{"compound": "Pb3HfSn2O9", "space_group": "No. 123", "method": "PBE", "electron effective mass [m_e]": 0.32}
{"compound": "K6ZnTe4", "space_group": "No. 186", "method": "PBE+D3(BJ)", "electron effective mass [m_e]": 0.26}
{"compound": "CsKO", "space_group": "F-43m", "method": "WC", "electron effective mass [m_e]": 0.36}
{"compound": "GeTiO3", "space_group": "No. 221", "method": "PBE", "electron effective mass [m_e]": 0.29}
{"compound": "ZrTiO4", "space_group": "P-4m2", "system": "at 6 GPa", "method": "PBE", "remark": "doubtful", "electron effective mass [m_e]": 1.00}
{"compound": "ordered Mg0.5Cd0.25Zn0.25Se", "space_group": "No. 156", "method": "PW91", "electron effective mass [m_e]": 0.13}
{"compound": "Sr2PbTi3O9", "space_group": "No. 123", "system": "4 GPa", "method": "LAK", "electron effective mass [m_e]": 0.69}
{"compound": "BaPbTi2O6", "space_group": "No. 38", "system": "under biaxial strain of +1.5% in the (001) plane", "method": "PBEsol", "electron effective mass [m_e]": 0.79}
{"compound": "Na2HCl", "space_group": "R-3m", "method": "PBEsol+D3(BJ)", "electron effective mass [m_e]": 0.50}
{"compound": "MgZn2Se3", "space_group": "No. 44", "method": "RPBE", "electron effective mass [m_e]": 0.15}
{"compound": "α-gallium oxide", "system": "under uniaxial strain of +2% in the [0001] direction, other dimensions fixed", "method": "PBEsol", "electron effective mass [m_e]": 0.22, "experiment": "Ga2O3 (alpha (corundum, rhombohedral), R-3c): electron mass = 0.297 m_e (film, in the basal plane, infrared ellipsometry)"}
{"compound": "ordered MgGe0.5Si0.5O3", "space_group": "No. 146", "method": "PBEsol", "electron effective mass [m_e]": 0.40}
{"compound": "high quartz (silica)", "system": "under uniaxial strain of +1.5% in the [1-100] direction, other dimensions fixed", "method": "LDA", "electron effective mass [m_e]": 0.53, "experiment": "SiO2 (amorphous): electron mass = 0.5 m_e (film, tunnelling effective mass, thermally grown thin oxide, Fowler-Nordheim tunnelling)"}
{"compound": "double perovskite barium zinc tungstate", "system": "uniaxial strain ε = +2.4% along [110]", "method": "WC", "remark": "doubtful", "electron effective mass [m_e]": 1.40}
{"compound": "ordered Ga0.4Al0.6Sb", "space_group": "No. 8", "method": "PBEsol+D3", "electron effective mass [m_e]": 0.04}
{"compound": "ordered Cd0.4Zn0.6S0.6Se0.4", "space_group": "No. 160", "method": "WC", "electron effective mass [m_e]": 0.13}
{"compound": "Li7TaO6", "space_group": "No. 146", "system": "uniaxial strain ε = +3% along [0001]", "method": "LDA", "electron effective mass [m_e]": 2.14}
{"compound": "ScGa2In3N6", "space_group": "No. 12", "system": "uniaxial strain ε = +3% along [001]", "method": "r2SCAN", "electron effective mass [m_e]": 0.15}
{"compound": "PbSi9", "space_group": "I-4", "system": "+3.6% shear strain between [110] and [001]", "method": "PBE", "electron effective mass [m_e]": 0.33}
{"compound": "SnTeO4", "space_group": "No. 65", "method": "rSCAN", "electron effective mass [m_e]": 0.43}
{"compound": "Ag3AsSe3", "space_group": "No. 161", "system": "under biaxial strain of -1% in the (0001) plane", "method": "r2SCAN+D4", "electron effective mass [m_e]": 0.39}
{"compound": "ordered Mo0.25W0.75Te2", "space_group": "No. 44", "system": "uniaxial strain ε = -1.5% along [001]", "method": "rev-vdW-DF2", "remark": "doubtful", "electron effective mass [m_e]": 0.44}
{"compound": "GeBi4Te7", "space_group": "No. 164", "method": "r2SCAN", "electron effective mass [m_e]": 0.13, "experiment": "electron mass = 0.27 m_e (conductivity mass, strongly degenerate n-type, reflectivity)"}
{"compound": "PdPtCl4", "space_group": "Pc", "method": "PBEsol", "remark": "doubtful", "electron effective mass [m_e]": 1.95}
{"compound": "ordered Sn0.75Si0.25O2", "space_group": "No. 5", "system": "with the lattice vectors of SiGe3O8", "method": "LDA", "electron effective mass [m_e]": 0.37}
{"compound": "ordered SnIn0.5Al1.5O4", "space_group": "No. 8", "method": "PBEsol", "electron effective mass [m_e]": 0.33}
{"compound": "ordered Rb0.5Li0.5TaO3", "space_group": "No. 25", "method": "PBE", "electron effective mass [m_e]": 0.48}
{"compound": "Pb3Ti2SnO9", "space_group": "Pm", "method": "PBE+U", "remark": "doubtful", "electron effective mass [m_e]": 0.46}
{"compound": "SnGeSiO6", "space_group": "No. 3", "method": "PBE", "electron effective mass [m_e]": 0.53}
{"compound": "Ba3SrNb2O9", "space_group": "No. 164", "method": "LDA", "electron effective mass [m_e]": 0.77}
{"compound": "ordered Mg0.5Zn0.5SnO3", "space_group": "No. 146", "system": "under biaxial strain of +1.5% in the (0001) plane", "method": "r2SCAN+D3(BJ)", "electron effective mass [m_e]": 0.26}
{"compound": "InYAl2N4", "space_group": "No. 8", "method": "PBEsol", "electron effective mass [m_e]": 0.22}